First-principles data

GGA-PBEsol run on monoclinic Fe5CoNi4 in C2/m, no. 12 finished: net spin moment = 1.7 μ_B/atom
SCAN run on GeBi2Te4, sheet (remark: doubtful) finished: VBM depth below vacuum = 5.4 eV
rSCAN run on cubic HgTe in F-43m, no. 216 (remark: doubtful: it includes the strain energy of another functional's geometry) finished: relative energy E_rel (reference: P3221 structure) = -59.02 meV/atom
GGA-PBEsol run on LiCaPb2 in F-43m, on the lattice of LiCaIn2 finished: density of electronic states g(E) within roughly 0.2 eV on either side of the Fermi level = 0.385 states/eV per atom, ⟨v_F⟩ = 6.109 10⁵ m/s
WC run on orthorhombic Ag6GaSn in Pmm2, no. 25, under biaxial strain of +3% in the (001) plane finished: density of electronic states g(E) within roughly 0.2 eV on either side of the Fermi level = 0.288 states/eV per atom
GGA-PBEsol run on monoclinic Ga4P2SbAs in Cm, no. 8, +2.4% biaxial strain in (001), no Poisson relaxation finished: average nearest-neighbor distance ⟨d_NN⟩ = 2.443 Å, minimum first-shell coordination distance d_min of P = 2.361 Å, maximum first-shell P–neighbour separation r_max = 2.481 Å
HSE06@PBE run on monoclinic Sn2GeSiN4 in P21, no. 4, in the unit cell of Zn2GeSiN4 finished: calculated direct gap E_g,dir = 0.662 eV
GGA-PBEsol run on rhombohedral Na4Rh2HgSi in R3m, no. 160 finished: density of electronic states g(E) within roughly 0.2 eV on either side of the Fermi level = 0.413 states/eV per atom
GGA-PBE run on tetragonal ScPO4 in I-4, no. 82 finished: average high-frequency dielectric constant = 2.286, polarization-averaged long-wavelength refractive index = 1.512, n_e − n_o = 0.000, lowest zone-center optical phonon frequency (negative if imaginary) = 13.96 cm⁻¹
SevenNet-0 (machine-learned potential) run on Sr3Zr2O7 in I4/mmm finished: volume = 15 Å3/atom
GGA-PBE run on tetragonal SnPbS2 in P4/mmm, no. 123, strained +1.5% in shear between [110] and [001] finished: calculated bandgap = 0.0 eV [experimental value: unstrained SnPbS2 (Pnma): optical gap = 1.05 eV]
HSEsol run on monoclinic YScN2 in Cm, no. 8 (remark: doubtful: the step to a band edge, which was taken from another method's bands, may not hold here) finished: calculated bandgap = 0.8 eV
WC run on rhombohedral Hf3V2CN4 in R-3m, no. 166 finished: density of electronic states g(E) within roughly 0.2 eV on either side of the Fermi level = 0.456 states/eV per atom
DFT-LDA run on InSe, nanosheet finished: calculated direct gap E_g,dir = 1.280 eV
MACE-MPA-0+D3(BJ) (machine-learned potential) run on trigonal InGa3Se2S2 in P3m1, no. 156, -1.5% uniaxial deformation along [1-100] finished: volume = 24 Å3/atom
rSCAN run on orthorhombic GeSiCSn in Pmm2, no. 25 (remark: doubtful: it includes the strain energy of another functional's geometry) finished: formation energy per atom = 0.4 eV/atom
MACE-MPA-0 (machine-learned potential) run on monoclinic HfTiV2N4 in P2/m, no. 10, under biaxial strain of +3% in the (001) plane finished: volume = 10 Å3/atom
SevenNet-0 (machine-learned potential) run on B2 CoAl in Pm-3m, +4.5% uniaxial strain along [111] (remark: without LO-TO splitting) finished: ω_max(Γ) = 257 cm⁻¹
GGA-PBE run on VZnAl4 in P6322 finished: length of lattice vector a = 4.905 Å, c-axis length = 8.933 Å
GGA-PBE run on Pt2Pd2GeSi3 in Pm finished: density of electronic states g(E) within roughly 0.2 eV on either side of the Fermi level = 0.285 states/eV per atom
r2SCAN+rVV10 run on TaWS2Se2 in P3m1, -0.75% biaxial strain in the (0001) plane finished: volume = 20 Å3/atom
PBE+D3 run on trigonal MgZnO2 in P3m1, no. 156, under biaxial strain of -1% in the (10-10) plane finished: m_e* = 0.25 m₀
r²SCAN run on CdGa2SnO6 in P-6m2 finished: density ρ = 6.076 g/cm³, average nearest-neighbor distance ⟨d_NN⟩ = 2.015 Å, length of lattice vector a = 3.422 Å, c-axis length = 12.58 Å, mean Ga-site bond distance (CN = 6) = 2.179 Å
PBE+D3 run on rhombohedral BiSb3Se6 in R3m, no. 160, strained +0.75% in shear between [1-100] and [0001] finished: strain energy = 0.101 meV/atom, shearing stress = 0.158 GPa
PBE+D3(BJ) run on Sb6S2Se3Te4 in Cm finished: length of lattice vector a = 21.26 Å, unit-cell parameter b = 4.105 Å, c-axis length = 9.843 Å, density ρ = 6.118 g/cm³, average nearest-neighbor distance ⟨d_NN⟩ = 2.872 Å, β (conventional cell) = 103.0 °
GGA-PBEsol run on orthorhombic MnSe in Cmc21, no. 36, +1% uniaxial deformation along [010] finished: net spin moment = 0.0 μ_B/atom
GGA-PBEsol run on GeSb2Te4, nanosheet finished: formation energy per atom = -0.1 eV/atom
WC run on orthorhombic Na3AlCSe in Ima2, no. 46, under biaxial strain of -1% in the (001) plane finished: direction-averaged hole mass m_h (harmonic mean) = 1.632 m₀
GGA-PBE run on trigonal Mn2SSe in P3m1, no. 156, under biaxial strain of +1.6% in the (10-10) plane (remark: not the ground state) finished: calculated bandgap = 0.0 eV
PET-OMat-S (machine-learned potential) run on monoclinic Sc5AlN6 in C2/m, no. 12 finished: volume = 11 Å3/atom
DFT-LDA run on L10 ZnPt finished: density of electronic states g(E) within roughly 0.2 eV on either side of the Fermi level = 0.206 states/eV per atom, ⟨v_F⟩ = 11.89 10⁵ m/s
GGA-PBE run on B27 FeB finished: density of electronic states g(E) within roughly 0.2 eV on either side of the Fermi level = 0.785 states/eV per atom, spin polarisation in the vicinity of the Fermi level = -72.00 %, maximum local spin moment = 1.198 Bohr magnetons [experimental value: ordered moment = 1.1 μB (for Fe, 4 K, magnetisation)]